C14H14N4O6 (P-1, no. 2) | rVV10 | lowest optical phonon frequency at Γ (imaginary shown as negative) 44.29 cm^-1
IrNiCu2 (C2/m, no. 12), (100)-plane biaxial strain: -2% | r²SCAN | first-shell Ni bond distance (max.) 2.621 angstrom | out-of-plane strain ε⊥ for the (100) orientation 1.502 %
FePt3Co8 (P2/m) | r²SCAN | net magnetic moment μ 1.6 μB per atom
ZrTi7Au2Ag2 (I4mm, no. 107), (001)-plane biaxial strain: +2.25% | r²SCAN | length of lattice vector a 4.368 angstrom | unit-cell parameter c 22.39 angstrom | D_calc 8.052 g/cm^3 | nearest-neighbor distance averaged over all atoms 2.837 angstrom | d_min(Zr–first shell) 2.936 angstrom | first-shell Zr bond distance (max.) 3.090 angstrom
CdHg4Se5 (I-4) | N12 | volume per atom 29 Å^3/atom
ZrSi2 (Cmcm, no. 63), (010)-plane biaxial strain: -1% | MVS | electronic density of states near the Fermi level (within about 0.2 eV) 0.227 states/eV per atom
LaTeSe2O (P4/nmm, no. 129), (001)-plane biaxial strain: +1.5% | PBEsol | electronic density of states near the Fermi level (within about 0.2 eV) 0.176 states/eV per atom | average in-plane stress (tensile positive) 2.547 GPa
BaSrYFeO6 (F-43m, no. 216) | MACE-MPA-0 (machine-learned potential) | volume per atom 14 Å^3/atom
triclinic CuWO4 (P-1) | optPBE-vdW | net magnetic moment μ 0.2 μB per atom
BaCa3O4 (Cmmm, no. 65), at 4.5 GPa | HSE06 | first-shell O bond distance (max.) 2.580 angstrom | volumetric strain -4.060 %
CdSn3O4 (P4mm, no. 99), at the lattice parameters of MgSn3O4 | HSE06 | calculated energy band gap 0.0 eV
C22H14 (P-1, no. 2), at 0.5 GPa | HSE06+D3 | cell length b 7.648 angstrom | unit-cell parameter c 14.32 angstrom | D_calc 1.427 g/cm^3 | nearest-neighbor distance averaged over all atoms 1.151 angstrom | d_min(C–first shell) 1.082 angstrom | first-shell C bond distance (max.) 1.447 angstrom; vs measured: C22H14 (P-1): a = 6.266, b = 7.775, c = 14.53 Å (single crystal, 300 K, single-crystal XRD, on the paper's own axes)
NpMn2 (Fd-3m, no. 227) | PBEsol (remark: doubtful) | heat of formation 0.2 eV atom⁻¹
MgZnSn2P4O16 (C2/m, no. 12), (001)-plane biaxial strain: +3% | PBEsol | electron effective mass m* 0.47 m_e
CoRh3Cu4Al8 (Imm2, no. 44) | r²SCAN | electronic density of states near the Fermi level (within about 0.4 eV) 0.121 states/eV per atom
La2Fe2CoPtB4 (C222, no. 21) | r²SCAN | length of lattice vector a 5.252 angstrom | cell length b 10.21 angstrom | unit-cell parameter c 5.255 angstrom | D_calc 8.089 g/cm^3 | nearest-neighbor distance averaged over all atoms 2.200 angstrom | d_min(B–first shell) 1.936 angstrom
LuRu2BP (Cmcm, no. 63) | HSE06 | electronic density of states near the Fermi level (within about 0.2 eV) 0.326 states/eV per atom
TaCoSe5 (Cmcm, no. 63) | rVV10 | volume per atom 22 Å^3/atom
XeF2 (I4/mmm, no. 139), at 2 GPa | r2SCAN+D3(BJ) | lowest optical phonon frequency at Γ (imaginary shown as negative) 146.5 cm^-1
Ag2HfWO6 (Fm-3m, no. 225) | PBEsol | volume per atom 12 Å^3/atom
In3Al2P5 (R3m, no. 160) | optB88-vdW (remark: doubtful: it includes the strain energy of another functional's geometry) | heat of formation -0.4 eV atom⁻¹
rocksalt SnSe | r2SCAN+rVV10 | Hill shear modulus 32.93 GPa | VRH Young's modulus 82.50 GPa | energy relative to the Pnma phase 35.00 meV per atom | Hill-averaged Poisson ratio 0.253 | longitudinal acoustic velocity (polycrystalline average) 4.038 km/s | polycrystalline shear wave velocity 2.322 km/s; vs measured: SnSe (Pnma): Young's modulus = 26.4 GPa (ultrasonic pulse echo), Poisson's ratio = 0.37 (ultrasonic pulse echo), transverse speed of sound = 1250 m/s (ultrasonic pulse echo); SnSe (α, Pnma): shear modulus = 16 GPa, longitudinal speed of sound = 2717 m/s
TiZrPtS6 (P3m1, no. 156) | r2SCAN+D3(BJ) | volume per atom 20 Å^3/atom
Ga4Al2PSb5 (R3, no. 146), (10-10)-plane biaxial strain: -1.5% | HSE06 | calculated energy band gap 0.6 eV